Simulation summary

face-centered cubic palladium
functional: DFT (PBEsol)
bulk modulus B0: 204 GPa
experiment: bulk modulus = 180 GPa (fcc)

rock-salt lithium fluoride
functional: DFT (PBEsol)
bulk modulus B0: 75 GPa
experiment: bulk modulus = 65 GPa (isothermal, static compression)

MgZnO2 (space group P4/mmm)
functional: DFT (PBEsol)
bulk modulus B0: 174 GPa

Ga2BAs2Sb (space group I-4m2)
functional: DFT (PBEsol)
bulk modulus B0: 76 GPa

PdHg2 (space group P4/mmm)
functional: PET-OMAD-S (machine-learned potential)
bulk modulus B0: 83 GPa

GaAlP2 (space group P3m1), uniaxial strain ε = -2% along [0001]
functional: DFT (PBEsol)
bulk modulus B0: 90 GPa

HT-lithium cobalt oxide, under 10 GPa
functional: DFT (PBEsol)
bulk modulus B0: 204 GPa
experiment: LiCoO2 (R-3m) at ambient pressure: bulk modulus = 149.2 GPa

xenotime-type lutetium arsenate
functional: DFT (PBEsol)
bulk modulus B0: 146 GPa

WRuSi (space group F-43m)
functional: DFT (r2SCAN)
bulk modulus B0: 241 GPa

tantalum (space group Im-3m)
functional: DFT (PBE)
bulk modulus B0: 197 GPa
experiment: bulk modulus = 200 GPa (bcc)

rock-salt MgSe (space group Fm-3m)
functional: PET-OMat-S+D3(BJ) (machine-learned potential)
bulk modulus B0: 66 GPa
experiment: bulk modulus = 62.8 GPa (powder, energy-dispersive X-ray diffraction under pressure)

ScInN2 (space group I-42d)
functional: PET-OMAD-S (machine-learned potential)
bulk modulus B0: 136 GPa